Simulation summary

Crystal, Space group, System, Method, Computed band-gap energy [eV], lab value
Ti3Pt, Pm-3n, -, DFT (r2SCAN), 0.00, "band gap 0 eV (a metal, no gap)"
Ca₅SiAs₂, "Pnma, no. 62", ISPIN = 1, DFT (r2SCAN), 0.74, -